{"formula": "ordered Ga₀.₅Al₀.₅Te₀.₁₂₅Se₀.₈₇₅", "sg": "No. 156", "case": "uniaxial strain ε = +1% along [112̄0]", "xc": "rVV10", "lowest zone-centre optic mode frequency (negative when imaginary) [cm^-1]": 12.99}
{"formula": "InS", "sg": "I4/mmm", "xc": "GGA-PBEsol", "volume per atom [Å3/atom]": 28.6, "measured": "InS (Pnnm): volume 23.29 Å³/atom (diffraction)"}
{"formula": "Hf₅Te", "sg": "No. 12", "xc": "HSE06 hybrid DFT", "D(E) averaged from about 0.2 eV below to about 0.2 eV above EF [states/eV per atom]": 0.443}
{"formula": "Zr2NiAl", "sg": "Pmm2", "xc": "r2SCAN meta-GGA", "ΔEf [eV per atom]": -0.33}
{"formula": "beta-Bi₂Ti₄O₁₁", "case": "ε_biax = +1% in the (001) plane", "xc": "r2SCAN meta-GGA", "volume per atom [Å3/atom]": 12.3, "measured": "unstrained Bi2Ti4O11 (C2/m): volume 12.24 Å³/atom (diffraction)"}
{"formula": "Ti₂Rh", "sg": "No. 139", "case": "uniaxial strain ε = -1% along [001]", "xc": "revTPSS", "D(E) averaged from about 0.2 eV below to about 0.2 eV above EF [states/eV per atom]": 0.467, "mean Fermi velocity ⟨vF⟩ [10⁵ m/s]": 4.087, "energy relative to the unstrained structure [meV atom⁻¹]": 1.280, "applied uniaxial stress (σ > 0 for tension) [GPa]": -1.889}
{"formula": "KHS", "sg": "No. 1", "xc": "GAM", "volume per atom [Å3/atom]": 22.6}
{"formula": "BN", "sg": "F-43m", "case": "-0.5% uniaxial strain along [111]", "xc": "r2SCAN meta-GGA", "calculated lowest direct band-gap energy E_dir [eV]": 9.489, "measured": "BN (hexagonal (layered), P63/mmc): smallest direct gap 6.42 eV (film, 300 K, photocurrent excitation spectroscopy)"}
{"formula": "V", "sg": "Im-3m", "xc": "HSE12s+SOC", "D(E) averaged from about 0.4 eV below to about 0.4 eV above EF [states/eV per atom]": 1.402}
{"formula": "CaZnAsF", "sg": "No. 129", "xc": "PET-MAD-S 1.6 (machine-learned potential)", "compression modulus [GPa]": 64}
{"formula": "TiRu₂P₂", "sg": "No. 139", "xc": "DFT-LDA", "ΔEf [eV per atom]": -0.72}
{"formula": "Ru₂Ni₄AlGe₅", "sg": "No. 139", "xc": "DFT-LDA", "calculated band gap [eV]": 0.00}